Calculations on Ge substituting for Ga (site 3 of 3) in Ga3AlP2Sb2 in Pm (1 in 12) with hybrid DFT (HSE06) yield a calculated largest spacing between adjacent energy levels near the Fermi level of 0.278 eV and a calculated occupied-unoccupied gap of 0.000 eV. Calculations on ordered In0.2Al0.8As0.4Sb0.6 in R3m, #160 with r²SCAN0 yield a calculated largest spacing between adjacent energy levels near the Fermi level of 1.370 eV and a calculated occupied-unoccupied gap of 1.370 eV. With RS-DDH, we obtain for Mg_Nb in rhombohedral perovskite KNbO3 (25% Mg substitution) a calculated largest spacing between adjacent energy levels near the Fermi level of 2.432 eV, a calculated occupied-unoccupied gap of 1.268 eV, a net magnetic moment of the simulation cell (spin only) of 3 Bohr magnetons and a largest on-site spin moment of 0.766 Bohr magnetons. With r²SCAN+D3(BJ), we obtain for Al_Sn (next to 6 S) in ordered SnS1.2Se0.8 in Cm, #8 (1 out of 10) a calculated largest spacing between adjacent energy levels near the Fermi level of 1.110 eV and a calculated occupied-unoccupied gap of 0.000 eV. Experimentally, undoped SnS1.2Se0.8 (alloy, P-3m1) has a band gap of 1.71 eV (300 K, piezoreflectance). Calculations on Ge_Sn in ordered MgSn0.5Si0.5P2 in I-4, #82 (1 out of 8) with hybrid DFT (HSE06) yield a calculated largest spacing between adjacent energy levels near the Fermi level of 2.304 eV and a calculated occupied-unoccupied gap of 2.304 eV. Calculations on a neutral Te-on-Pb antisite in PbCdSeTe in R3m (28-atom cell) with hybrid DFT (HSE06) yield a calculated largest spacing between adjacent energy levels near the Fermi level of 1.022 eV and a calculated occupied-unoccupied gap of 0.000 eV. Calculations on SnGeS2Se2 in P3m1 with r²SCAN+rVV10 yield a calculated largest spacing between adjacent energy levels near the Fermi level of 0.296 eV and a calculated occupied-unoccupied gap of 0.296 eV. With DFT (r2SCAN), we obtain for neutral V_Si in HfGeSi2O8 in Immm, #71 (supercell size: 48 atoms) (remark: doubtful: the moment doesn't fit the electron count, so bands are partly filled on this k-mesh) a calculated largest spacing between adjacent energy levels near the Fermi level of 2.893 eV and a calculated occupied-unoccupied gap of 0.000 eV.